Formula & Symmetry & Case & observed & Method & Remark & Result \\
\hline
Zn$_4$Te$_3$O & Cm & - & - & PBEsol & - & volume per atom 24.3 A^3/atom \\
Zr$_3$VO$_8$ & Pm-3m & - & - & PBE+U & - & net magnetization 0.09 μB/atom \\
hydrophilite (calcium chloride) & - & - & volume 28.09 Å³/atom (diffraction) & PET-MAD-S 1.6 (machine-learned potential) & - & volume per atom 28.1 A^3/atom \\
NiCoAl2 & R3m & - & - & r2SCAN & - & net magnetization 0.48 μB/atom \\
Sc$_3$InAl$_4$N$_8$ & R-3m & - & - & PET-MAD-S 1.6+D3(BJ) (machine-learned potential) & - & lowest optical phonon frequency at Γ (imaginary shown as negative) 172.2 cm-1 \\
ordered Al$_{0.5}$Ga$_{1.5}$O$_3$ & R3 & lattice fixed to that of Sc$_3$AlO$_6$ & - & PBEsol & - & reciprocal of the direction-averaged inverse hole effective mass 1.631 m_0 \\
Sc2ZrAs2S2 & Pmmm & -1.5% biaxial strain in the (010) plane & - & PBEsol & - & N(E) within ~0.2 eV of E$_F$ 0.383 states/eV per atom; strain energy per atom 7.947 meV per atom; avg. in-plane stress (+ = tension) -4.162 GPa \\
Pb$_3$Ti$_2$O$_7$ & I4/mmm & - & - & PBE & - & reciprocal of the direction-averaged inverse hole effective mass 0.466 m_0 \\
CdZn2S3 & P3m1 & +1.2% biaxial strain in the (0001) plane & - & PBE & - & volume per atom 22.4 A^3/atom \\
WTi3Se2Te6 & P3m1 & - & - & rev-vdW-DF2 & - & enthalpy of formation -0.57 eV/atom \\
Ru$_2$Al$_9$ & P2$_1$/c & pressure: 1.5 GPa & - & PBE & - & N(E) within ~0.4 eV of E$_F$ 0.376 states/eV per atom \\
ordered Sn$_{2.25}$Si$_{0.75}$O$_4$ & C222 & ε$_{biax}$ = +3% in the (001) plane & - & PET-MAD-S 1.6 (machine-learned potential) & - & volume per atom 15.1 A^3/atom \\
ZnGeN2 & R3m & - & - & SevenNet-0 (machine-learned potential) & - & enthalpy of formation -0.08 eV/atom \\
Ru3Pt & Immm & - & - & PET-OMat-S (machine-learned potential) & - & enthalpy of formation 0.38 eV/atom \\
MoCrO5S & Pm & -1.5% biaxial strain in the (001) plane & - & LDA & doubtful: it relaxed to a cell whose proportions differ from the given one's by over 8% & volume per atom 15.1 A^3/atom \\
BiSbSe$_2$Te & - & 2D slab & - & HSE06 & doubtful & electron affinity χ 4.62 eV \\